compound; space group; case; functional; remark; result; experiment
LaAgMgGa4; P4/mmm; -; DFT-PBEsol; -; V/N 21 Å3/atom; -
CdTlF6; P-1; -; rVV10; doubtful: it relaxed to a cell whose proportions differ from the given one's by over 8%; theoretical band gap 0.0 eV; -
TiMo2; P4/nmm; -; hybrid DFT (HSE06); -; theoretical band gap 0.0 eV; -
RbCl2; I4/mmm; -; r2SCAN+D3(BJ)-ATM; -; ΔH_f -1.6 eV atom⁻¹; -
high-temperature hexagonal BaAl2O4; -; +0.75% axial strain in the [1-100] direction; r2SCAN+rVV10; -; V/N 15 Å3/atom; unstrained BaAl2O4 (P6322): volume = 14.88 Å³/atom (diffraction)
Ti2WRu; Fm-3m; -; DFT (LDA); -; V/N 14 Å3/atom; -
RuGaGe; F-43m; -; DFT (LDA); -; "average DOS within approximately ±0.2 eV of the Fermi level 0.545 states/eV per atom; ⟨v_F⟩ 7.153 10⁵ m/s"; -
NaLiO2; P-6m2; -; AFQMC; -; atomisation energy per atom 3.256 eV atom⁻¹; -
AgAuSn8; C222; +1% equibiaxial strain in (100); PET-OMat-S (machine-learned potential); without LO-TO splitting; maximum zone-center phonon frequency (no LO-TO splitting) 129 cm-1; -
Fe2CoZn; P4mm; -; RPA@PBEsol; doubtful: it includes the strain energy of another functional's geometry; ΔH_f 0.0 eV atom⁻¹; -
Be2C3; Pnnm; +3.6% axial strain in the [010] direction; DFT-PBEsol; -; "elastic strain energy 6.483 meV per atom; σ (uniaxial, tension positive) 6.981 GPa"; -
Ir4PdAuZn6; I4/mmm; -; hybrid DFT (HSE06); -; V/N 14 Å3/atom; -
Cs2CdSeS; Ima2; -; DFT (LDA); -; V/N 34 Å3/atom; -
Ba2CuAu; P63/mmc; -; DFT (r2SCAN); -; "D_calc 5.798 g/cc; mean nearest-neighbour distance 3.018 angstrom; lattice constant a 4.619 angstrom; unit-cell edge length c 16.59 angstrom; mean Cu–neighbor distance (3 nearest neighbors) 2.667 angstrom; mean Au–neighbor distance (3 nearest neighbors) 2.667 angstrom"; -
Hf4Au4InGa3; P-43m; -; hybrid DFT (HSE06); -; min. optical phonon freq. at Γ (imag. as negative) 85.10 cm-1; -
Sc2GaN3; P2/m; with the lattice vectors of Sc2AlN3; HSEsol; -; theoretical band gap 1.6 eV; -